Ga1 Ni2 Pd1 [P4/mmm, tetragonal], under biaxial strain of +1.6% in the (110) plane / PBEsol+DMFT / theoretical band gap 0.00 eV
Cd3 Mg1 S3 Se1 [Cm, monoclinic] / hybrid DFT (HSE06) / theoretical band gap 2.25 eV
Al2AsSb [R3m], +0.5% uniaxial strain along [11-20] / hybrid DFT (HSE06) / theoretical band gap 1.11 eV
CaSbNO2 [Ima2] / hybrid DFT (HSE06) / theoretical band gap 1.63 eV
HfTa2Ru3 [P4/mmm] / DFT (r2SCAN) / theoretical band gap 0.00 eV
Cs1 H4 N2 Rb1 [Pm, monoclinic], under biaxial strain of +1.5% in the (001) plane / hybrid DFT (HSE06) / theoretical band gap 3.28 eV
Ag1 In2 Sb1 [Cm, monoclinic] / DFT (PBEsol) / theoretical band gap 0.00 eV
Cs1 I1 O6 Pb1 [P312, trigonal], in the unit cell of CsGeO<sub>6</sub>I / LAK / theoretical band gap 3.26 eV
Hf1 S4 Zr1 [P2/m, monoclinic], uniaxial strain ε = -1% along [010] / CAM-B3LYP / theoretical band gap 4.36 eV
Ge3 Hf1 Mn3 Sc2 [Amm2, orthorhombic] / HSE12s / theoretical band gap 0.00 eV
La1 Mg1 Ni2 Zn2 [P-3m1, trigonal] / hybrid DFT (HSE06) / theoretical band gap 0.00 eV
Cd3 Mg1 Se2 Te2 [P3m1, trigonal], at 8 GPa / hybrid DFT (HSE06) / theoretical band gap 1.62 eV
Ca1 O3 Pd1 [P6<sub>3</sub>mc, hexagonal] / DFT (LDA) / theoretical band gap 1.54 eV
Na4 P2 Ra1 [R-3m, rhombohedral] / N12-SX / theoretical band gap 1.40 eV
WGe5C6 [C222], on the lattice of WSi5C6 / MGGAC / theoretical band gap 0.00 eV
Cd2 Mg1 Se5 Zn2 [R3m, rhombohedral], in the unit cell of MgCd<sub>2</sub>Zn<sub>2</sub>S<sub>5</sub> / DFT (r2SCAN) / theoretical band gap 1.85 eV
alpha-caesium antimony chloride [P-3m1, trigonal] / hybrid DFT (HSE06) / theoretical band gap 3.05 eV [observed: optical gap = 2.86 eV (295 K, UV-vis absorption)]
Ca2 S1 Te1 [R3m, rhombohedral] / DFT (PBEsol) / theoretical band gap 1.16 eV
MgCdZn2O4 [I-4m2] / DFT (LDA) / theoretical band gap 0.43 eV
Ba2Zn3 [P-3m1] / LDA (VWN) / theoretical band gap 0.00 eV
Ir1 Sn1 [Pnma, orthorhombic], in the unit cell of IrGe / hybrid DFT (HSE06) / theoretical band gap 0.00 eV
As2 In1 Na1 O7 [C2, monoclinic] / hybrid DFT (HSE06) / theoretical band gap 4.57 eV
Au2 S1 Se3 Si1 Sr1 [P1, triclinic] / GW (G0W0@r2SCAN) / theoretical band gap 2.13 eV
Cd1 Pb2 Se4 Sn1 [Pm, monoclinic], in the unit cell of Pb<sub>2</sub>SnZnSe<sub>4</sub> / hybrid DFT (HSE06) / theoretical band gap 1.42 eV
Bi1 F5 N2 [Immm, orthorhombic], under +1.2% shear between [010] and [100] / rVV10 / theoretical band gap 2.08 eV
C1 Ge1 Si2 [P-4m2, tetragonal], -1.5% [100] uniaxial strain, lateral dimensions fixed / DFT (r2SCAN) / theoretical band gap 0.00 eV
Fe2 Ni1 Pt3 [C2/m, monoclinic] / DFT (PBEsol) / theoretical band gap 0.00 eV
Nb2 Ni1 [I4/mcm, tetragonal], under biaxial strain of +0.8% in the (100) plane / DFT (r2SCAN) / theoretical band gap 0.00 eV
permingeatite (Cu<sub>3</sub>SbSe<sub>4</sub>) / hybrid DFT (HSE06) (remark: doubtful) / theoretical band gap 0.26 eV [observed: band gap = 0.3 eV (direct, approximate)]
As1 Cs2 Mg2 Sb1 [P4mm, tetragonal] / DFT (PBEsol) / theoretical band gap 0.93 eV
3R-MoS2 [R3m], at 1 GPa / DD-RSH-CAM / theoretical band gap 1.34 eV
Al2 Ga1 In1 P4 [Pmm2, orthorhombic] / B3PW91 / theoretical band gap 2.67 eV